First-principles data

Q: What does r2SCAN+rVV10 give for RaCuSi2O6 (space group P4/mmm, No. 123)?
A: The V/N is 14.4 A^3/atom.

Q: What does r2SCAN+U give for NaCoVSiO6 (space group C2, No. 5)?
A: The V/N is 11.6 A^3/atom.

Q: What does DFT (r2SCAN) give for Sc2OsSi2 (space group C2/m)?
A: The V/N is 17.2 A^3/atom.

Q: What does r2SCAN+rVV10 give for MnVOF3 (space group Amm2)?
A: The V/N is 11.8 A^3/atom.

Q: What does r2SCAN+U give for Na2UF6 (space group P-31m)?
A: The V/N is 15.2 A^3/atom.
Experimentally, Na2UF6 (P3) has a volume of 13.01 Å³/atom (diffraction).

Q: What does r2SCAN+D4 give for SiH3I (space group Cmc2_1, No. 36)?
A: The V/N is 20.3 A^3/atom.
Experiment gives SiH3I (P21/c) a volume of 19.59 Å³/atom (diffraction).

Task: estimate the vdW-DF3-opt2 result for SnSb2Te4 (space group R-3m).
Answer: V/N 32.3 A^3/atom
Measurements on SnSb2Te4 (R-3m) find a volume of 31.94 Å³/atom (diffraction).

Task: estimate the DFT-PBE result for calcium bromide chloride (CaBrCl) (space group Cmmm, No. 65).
Answer: V/N 31.7 A^3/atom

Q: What does DFT-PBE give for LuIrZn2 (space group Fm-3m, No. 225)?
A: The V/N is 16.4 A^3/atom.

Q: What does DFT (r2SCAN) give for Eu2ZnTiO6 (space group R3, No. 146)?
A: The V/N is 12.1 A^3/atom.

Task: estimate the DFT-PBE result for Cs3TeI (space group Pnma, No. 62).
Answer: V/N 63.2 A^3/atom

Q: What does DFT (r2SCAN) give for LaGa (space group Pnma, No. 62)?
A: The V/N is 27.8 A^3/atom.